- ordered In0.8Ga0.2P (#160): DFT-PBEsol (remark: without LO-TO splitting) highest-frequency Γ mode without LO–TO splitting 357 cm-1
- Al2GaP2As (P3m1), (11-20) surface, 3.9 Å film: DFT-PBEsol surface energy per unit area 0.72 J/m^2
- ordered Sn0.5Ge0.5 (#187): MACE-MPA-0 (machine-learned potential) V/N 29.0 Å3/atom
- YBiAl2O6 (R32), Mg substituting for Y, 1 in 4: DFT-PBE unit-cell parameter a 5.341 Å, lattice parameter c 12.92 Å, avg. dopant–NN distance (3 neighbors) 2.108 Å, ΔV_atom/V_atom -0.822 %
- Hf3CN2 (#12): DFT-r2SCAN average DOS within approximately ±0.4 eV of the Fermi level 0.232 states/eV per atom
- ordered PbS0.5Se0.5 (#10): DFT-r2SCAN V/N 28.0 Å3/atom
- NaBiTi2O6 (R3), neutral Bi vacancy, 40-atom cell, from the pure elements: MACE-MPA-0 (machine-learned potential) energy of formation 5.03 eV
- Nb2TaGe6 (#21): PET-MAD-S 1.6 (machine-learned potential) speed of sound (shear waves, polycrystal) 3.547 km s⁻¹, Debye temperature Θ_D from the average sound velocity 460.7 K
- Bi3SbSe3Te3, Br substituting for Se (next to 3 Bi) in a sheet, 1 in 6: DFT-PBE (remark: doubtful) total magnetic moment per cell 0.478 Bohr magnetons, maximum local spin moment 0.027 Bohr magnetons
- Cd3Pd, (111) film, around 7 angstroms thick, outermost cadmium swapped out for mercury: WC (remark: doubtful) average DOS within approximately ±0.2 eV of the Fermi level 0.379 states/eV per atom
- zircon-type bismuth vanadate: DFT-r2SCAN (remark: doubtful: it includes the strain energy of another functional's geometry) formation energy -2.14 eV per atom
- CsTlClI (P4mm), (110) surface, 14.1 Å film: DFT-PBE surface energy per unit area 0.07 J/m^2
- ZnCr2S4 (I41/amd), Ga substituting for Zn, 1 in 4: DFT-PBE energy of substitution 0.53 eV
- Sc2AlN3 (001) surface (#71), 13.9-Å-thick slab: revPBE theoretical band gap 0.72 eV
- Sn2MgO3 (010) surface (#11), 8.0-Å-thick slab: PBE0@PBE valence band maximum below the vacuum level 5.16 eV
- TiLuN2 (#123): DFT-PBEsol elastic stiffness c13 96.69 GPa, elastic stiffness c33 526.3 GPa, elastic stiffness c44 165.7 GPa, isotropic Poisson ratio (VRH) 0.199, v_L (polycrystal) 7.116 km s⁻¹, speed of sound (shear waves, polycrystal) 4.362 km s⁻¹
- pyrite-type CdSe2 (001) surface, 10.1-Å-thick slab: DFT-PBE mean nearest-neighbour (NN) spacing 2.528 Å, slab thickness d between the centres of the outermost atoms 8.414 Å, minimum atomic pair distance r_min 2.396 Å
- Pt5PdFeMn (#38): MACE-MPA-0 (machine-learned potential) VRH shear modulus G 88.18 GPa, VRH-averaged elastic modulus E 234.0 GPa, maximum zone-centre phonon frequency ω_max of the modelled cell 204.1 cm-1
- ordered Sn0.5Ge0.5Se0.75Te0.25 (#6): rev-vdW-DF2 mean interlayer distance 11.84 Å
- V3B2 (100) surface (#127), 11.5-Å-thick slab: DFT-PBE surface energy per unit area 3.94 J/m^2
- ordered Ga0.5Al1.5O3 (#146), Pb substitutional on Al (site 2 of 3), sublattice concentration 1/12: DFT (LDA) total magnetic moment per cell 0.927 Bohr magnetons, maximum local spin moment 0.249 Bohr magnetons
- β-antimony tetroxide: DFT (LDA) theoretical band gap 2.03 eV [measured: SbO2 (Pna21): band gap = 3.26 eV (powder, UV-vis absorption at room temperature)]
- RuTiBa2O6 (#123): DFT-r2SCAN average DOS within approximately ±0.4 eV of the Fermi level 0.389 states/eV per atom, VRH shear modulus G 108.9 GPa, VRH-averaged elastic modulus E 272.9 GPa, elastic stiffness c11 320.8 GPa, elastic stiffness c12 97.80 GPa, elastic stiffness c13 122.1 GPa
- ordered Ga0.5Al0.5Bi (#115): DFT-PBE theoretical band gap 0.00 eV
- Mo3TaTi2 (#65): WC (remark: doubtful: it includes the strain energy of another functional's geometry) formation energy -0.09 eV per atom
- ordered Cd0.75Hg0.25Te (#160), P substitutional on Te (site 1 of 4), sublattice concentration 1/16: DFT-PBE unit-cell parameter a 4.651 Å, lattice parameter c 45.79 Å, avg. dopant–NN distance (4 neighbors) 2.543 Å, ΔV_atom/V_atom -2.281 %
- AgAu (#166): PBE+rVV10L average DOS within approximately ±0.2 eV of the Fermi level 0.292 states/eV per atom, mean magnitude of the group velocity on the Fermi surface 13.12 10⁵ m/s
- Si3GeSn2 (11-20) surface (#156), H-terminated 8.4 Å slab: DFT (LDA) valence band maximum below the vacuum level 4.54 eV
- HfTiGeSi3 (C2), (100) surface, 8.7 Å film: DFT-PBE workfunction 4.10 eV
- L12 La3In (Pm-3m), (111) surface, 5.9 Å film: DFT-r2SCAN average DOS within approximately ±0.2 eV of the Fermi level 1.259 states/eV per atom
- Si6CGe5 (#156), neutral interstitial C, 36-atom supercell: GFN1-xTB (tight binding) average DOS within approximately ±0.4 eV of the Fermi level 0.172 states/eV per atom
- Ba2HF3 (#160): DFT-PBEsol VRH shear modulus G 24.55 GPa, VRH-averaged elastic modulus E 63.77 GPa, elastic stiffness c11 86.45 GPa, elastic stiffness c12 36.65 GPa, elastic stiffness c13 35.68 GPa